Crystal & Space group & Case & Theory & Remark & Result & experiment \\
\hline
PdB & P4/nmm & - & HSE06 & - & theoretical bandgap energy 0.00 eV & - \\
Mn2P & I4/mcm & - & PBEsol & - & mean atomic volume 10.5 Å³/atom & Mn2P (P-62m): volume = 12.26 Å³/atom (diffraction) \\
Zr$_{2}$NbAuN & P4/mmm & - & r2SCAN & - & mean atomic volume 16.8 Å³/atom & - \\
ordered Zn$_{0.25}$Cd$_{0.25}$Hg$_{0.5}$Te & P-42m & - & LDA & doubtful: it includes the strain energy of another functional's geometry & formation energy from the elements -0.24 eV atom⁻¹ & - \\
Ca$_{2}$NH & P-3m1 & - & PBEsol & - & formation energy from the elements -0.81 eV atom⁻¹ & - \\
AgCN & R3m & - & AFQMC & - & E$_{coh}$ 4.614 eV atom⁻¹ & - \\
BaSrLuAsO6 & F-43m & - & r2SCAN & - & lowest optical-branch frequency at the BZ center (negative for an imaginary mode) 70.96 cm-1; mean electronic dielectric constant ε$_{∞}$ 4.043; n$_{∞}$ (orientational average) 2.011; signed birefringence (n$_{ε}$ − n$_{ω}$) 0.000 & - \\
ordered Hf$_{0.25}$Zr$_{0.5}$Ti$_{0.25}$O$_{2}$ & Cmm2 & - & HSE06 & - & formation energy from the elements -3.45 eV atom⁻¹ & - \\
γ-Si3N4 & Fd-3m & +1.8% shear strain between [001] and [110] & r2SCAN & - & total (electronic + ionic) dielectric constant 12.0 & unstrained Si3N4 (phase not stated): static permittivity = 7.5 (300 K) \\
ordered Mg$_{0.5}$Cd$_{0.5}$S$_{0.5}$Se$_{0.5}$ & R3m & (0001) in-plane biaxial strain of -2.25% & PBEsol & - & theoretical E$_{g}$^dir 1.209 eV & - \\
Hf$_{2}$Ni & I4/mcm & - & HSE06 & - & mean atomic volume 18.0 Å³/atom & volume = 17.95 Å³/atom (diffraction) \\
CaCu2SiS4 & I-42m & -0.8% uniaxial strain along [100] & r2SCAN & - & lowest optical-branch frequency at the BZ center (negative for an imaginary mode) 66.69 cm-1; mean electronic dielectric constant ε$_{∞}$ 6.128; n$_{∞}$ (orientational average) 2.475 & - \\
RuPdAlGa & Pmmm & - & PBEsol & - & electron-phonon resistivity at 300 K 7.5 micro-ohm cm & - \\
N & P6$_{3}$/mmc & - & rev-vdW-DF2 & - & mean atomic volume 21.5 Å³/atom & - \\
Zr$_{7}$NbPd$_{2}$ & Amm2 & - & PBEsol & - & mean bond length at the Zr site for 14-fold coordination 3.163 Å & - \\
WB2 & R-3m & - & r2SCAN & - & lowest optical-branch frequency at the BZ center (negative for an imaginary mode) 139.7 cm-1 & - \\
Cu2GeSSe2 & Cmc21 & - & LDA & - & formation energy from the elements -0.28 eV atom⁻¹ & - \\
Pd$_{3}$Se$_{2}$ & R32 & at 7.5 GPa & r2SCAN & - & (V − V$_{0}$)/V$_{0}$ -6.232 % & - \\
Ag2MnPbSe4 & I-42m & - & PET-OMat-S (machine-learned potential) & - & lowest optical-branch frequency at the BZ center (negative for an imaginary mode) 33.70 cm-1 & - \\
MnInNO & Pmc2$_{1}$ & - & r2SCAN+rVV10 & not the ground state & density of electronic states g(E) within roughly 0.2 eV on either side of the Fermi level 0.130 states/eV per atom; spin polarization around the Fermi energy 72.69 %; highest spin magnetic moment among all atomic sites 4.125 μB & - \\
Lu$_{3}$ScB$_{8}$ & P6/mmm & (11-20) in-plane biaxial strain of +1% & OFR2 & - & mean atomic volume 11.0 Å³/atom & - \\
ordered Mo$_{0.5}$W$_{0.5}$Au$_{4}$ & Cmmm & - & r2SCAN & - & density of electronic states g(E) within roughly 0.2 eV on either side of the Fermi level 0.451 states/eV per atom & - \\
YRhPO & P4/nmm & - & rSCAN & - & mean atomic volume 15.5 Å³/atom & - \\
AgCd$_{2}$InS$_{4}$ & I-42m & - & PET-MAD-S 1.6 (machine-learned potential) & - & K$_{0}$ 57 GPa & - \\